PbO2 in Pnma, no. 62; SevenNet-0 (machine-learned potential); lowest optical phonon at the zone centre (negative if imaginary): 47.31 cm⁻¹
Ga5P2Sb3 in I-4m2, no. 119; DFT-LDA (remark: doubtful: it includes the strain energy of another functional's geometry); energy of formation: -0.17 eV/atom
Li2Cd2PSb in R3m, no. 160; SevenNet-l3i5 (machine-learned potential) (remark: without LO-TO splitting); top optical phonon: 278 cm-1
Cd6Te3S2Se in Cm, no. 8; DFT-LDA (remark: doubtful: it includes the strain energy of another functional's geometry); energy of mixing from Cd6S5Se and Cd6Te5Se in the P31m structure: 16.14 meV/atom
Ti7Mo in P4/mmm, no. 123; r2SCAN meta-GGA; volume: 16.8 Å³/atom
In2GaAlSb4 in P-4m2, no. 115; PET-OMat-S+D3(BJ) (machine-learned potential); bulk modulus: 45 GPa
GeS in P3m1, no. 156; DFT-LDA; calculated smallest direct gap: 1.528 eV; vs measured: GeS (Pnma): smallest direct gap = 1.6 eV (single crystal, room-temperature absorption)
LiHg2AlSe4 in I-4; r2SCAN meta-GGA; hole mass (harmonic mean over directions): 0.394 m_e
TaWMo4 in Cmmm, no. 65, biaxial ε_∥ = -2%, (010) plane; GGA-PBEsol (remark: without LO-TO splitting); top optical phonon: 286 cm-1
Sc4AsS4 in I4/m, no. 87; SevenNet-0 (machine-learned potential); lowest optical phonon at the zone centre (negative if imaginary): 84.84 cm⁻¹
CaTiV2O8 in I-4m2, no. 119; PET-MAD-S 1.6 (machine-learned potential) (remark: without LO-TO splitting); top optical phonon: 939 cm-1
Zn3ScAlS6 in R3m, no. 160; rVV10; lowest optical phonon at the zone centre (negative if imaginary): 38.89 cm⁻¹
NaLiBe2P2 in P-3m1, no. 164, using the NaLiBe2As2 cell parameters; GGA-PBEsol; mean distance to the nearest neighbour: 2.441 Å; mean distance from the P site to its 3 nearest neighbours: 2.184 Å
NiAu2 in I4/mmm, no. 139; HSE06 hybrid DFT; lowest optical phonon at the zone centre (negative if imaginary): 92.85 cm⁻¹
RuAgZn2 in P4/mmm, no. 123; MACE-MPA-0 (machine-learned potential); bulk modulus: 139 GPa
CsH2P in Cm, no. 8; PET-MAD-S 1.6+D3(BJ) (machine-learned potential); volume: 21.7 Å³/atom